At the LDA level, CoPtNi [Imm2] (-1% biaxial strain in the (001) plane) shows a mean density of states in a window of roughly ±0.2 eV centred on EF of 1.017 states/eV per atom, a Fermi-surface average of vF of 3.062 10⁵ m/s, a DOS spin polarization near EF of -60.58 % and a maximum local spin moment of 1.781 μ_B.
At the AM05 level, zinc blende MnSe [F-43m] (remark: not the ground state) shows a volume per atom of 25 Å³ per atom. In the lab, MnSe (F-43m) shows a volume of 24.64 Å³/atom (diffraction).
At the PBE level, Sr4As2O [I4/mmm] shows a B0 of 47 GPa.
At the r²SCAN level, ordered Ba0.5Ca0.5VO3 [Cmcm] shows a maximum local spin moment of 0.910 μ_B.
According to PBEsol, In2GeSnO7 [Cm] has an average Sn-site bond length (4 nearest neighbors) of 1.973 angstrom.
According to PET-MAD-S 1.6 (machine-learned potential), MgSe (magnesium selenide) [P6_3mc] has a volume per atom of 26 Å³ per atom.
According to MACE-MPA-0 (machine-learned potential), ordered Hg0.5Zn0.5S0.625Se0.375 [Cm] (+2% uniaxial strain along [100]) has an E_strained − E_unstrained of 1.834 meV/atom and a uniaxial stress (tension positive) of 1.202 GPa.
According to r²SCAN, AlNbC2 (aluminum niobium carbide) [P6_3mc] (on the lattice of AlVC2) has a computed Eg of 0.3 eV.
At the PBEsol level, Tl2N2O3S3 [Pm] (on the lattice of Cs2N2O3S3) shows a mean distance to the closest neighbouring atom of 1.702 angstrom and a Tl-site bond distance averaged over the first neighbor shell of 3.587 angstrom.
At the r²SCAN level, InS (indium sulfide) [P6_3mc] shows a heat of formation of -0.4 eV per atom. As measured, InS (Pnnm) has a formation enthalpy of -32 kcal/mol (298 K).
According to LDA, Zn3InAlO6 (zinc indium aluminum oxide) [R3m] (-2% biaxial strain in the (0001) plane) has an E_strained − E_unstrained of 8.207 meV/atom and an average in-plane stress (tensile positive) of -6.013 GPa.
At the PBEsol level, PdPtSbBi [P3m1] (remark: doubtful: it includes the strain energy of another functional's geometry) shows a heat of formation of -0.3 eV per atom.
At the PBE level, an isolated sheet of YZrCl2 (yttrium zirconium chloride) (remark: without LO-TO splitting) shows a maximum zone-center phonon frequency (no LO-TO splitting) of 290 cm⁻¹.
According to PBEsol, ordered Hf0.25Zr0.75N [R-3m] (-0.75% uniaxial strain along [0001]) has a volume per atom of 12 Å³ per atom.
At the PBE level, ordered CdSe0.5Te0.5 [P3m1] (+1.5% biaxial strain in the (0001) plane) (remark: without LO-TO splitting) shows a maximum zone-center phonon frequency (no LO-TO splitting) of 162 cm⁻¹.
At the PBE+D3(BJ) level, YOI [P4/nmm] (on the lattice of BiOI) shows a CBM effective mass of 1.77 mₑ.
At the SevenNet-l3i5 (machine-learned potential) level, La2Si2O7 [Cmc2_1] (remark: without LO-TO splitting) shows a maximum zone-center phonon frequency (no LO-TO splitting) of 912 cm⁻¹.
At the Stillinger-Weber (force field) level, ordered ZnS0.5Se0.25Te0.25 [P3m1] (P3m1 order with 40% unlike pairs) shows an energy measured from that of the P3m1 ordering with an unlike-pair fraction of 20% of 3.449 meV/atom.
According to PET-OMat-S (machine-learned potential), ordered Ta0.4Nb0.6N [R-3m] has a B0 of 279 GPa.
At the PBEsol level, TiMoAl2 intermetallic [Pmmm] shows a heat of formation of -0.3 eV per atom.
According to LDA, ZnFe2Se4 (zinc iron selenide) [Fd-3m] (no spin) has a volume per atom of 18 Å³ per atom.
According to TASK, antifluorite Li2Te (at 2 GPa) has a hole effective mass (harmonic mean over directions) of 0.545 mₑ.
At the LDA (VWN) level, TiTaSi2 (titanium tantalum silicide) [P-6m2] (-1.2% uniaxial strain along [001]) shows a mean density of states in a window of roughly ±0.2 eV centred on EF of 0.443 states/eV per atom and a Fermi-surface average of vF of 6.179 10⁵ m/s.
At the rVV10 level, InBP2 [P-6m2] shows a lowest optical phonon frequency at Γ (imaginary shown as negative) of -199.0 cm⁻¹.
At the PBE level, fluorite ZrO2 shows a computed min. direct gap of 3.857 eV. Experiment gives ZrO2 (monoclinic, P21/c) a smallest direct gap of 5.3 eV (electron energy loss spectroscopy).
At the PET-OMAD-S (machine-learned potential) level, Sn6S5Se [P-3m1] shows a heat of formation of -0.5 eV per atom.
According to PBEsol, Ba2LaTaO6 (barium lanthanum tantalum oxide) [Pmm2] (at 2 GPa) (remark: doubtful) has a hole effective mass (harmonic mean over directions) of 2.514 mₑ.
At the PBEsol level, α-ZrSi [Pnma] shows a volume per atom of 17 Å³ per atom. In the lab, it shows a volume of 17.41 Å³/atom (diffraction).
At the r²SCAN level, K2CrMnF8 [P21/c] shows a net magnetization of 0.6 μ_B/atom.
According to GFN1-xTB (tight binding), Ga5AlP4As2 [Cm] has a volume per atom of 23 Å³ per atom.
At the PET-MAD-S 1.6 (machine-learned potential) level, W3Ag2 intermetallic [Fmmm] (+2.4% biaxial strain in the (100) plane) shows a volume per atom of 17 Å³ per atom.
At the vdW-DF-C09 level, D022 TaAl3 [I4/mmm] (-1% uniaxial strain along [001]) shows a mean density of states in a window of roughly ±0.2 eV centred on EF of 0.152 states/eV per atom, a Fermi-surface average of vF of 3.410 10⁵ m/s, an E_strained − E_unstrained of 1.335 meV/atom and a uniaxial stress (tension positive) of -2.702 GPa.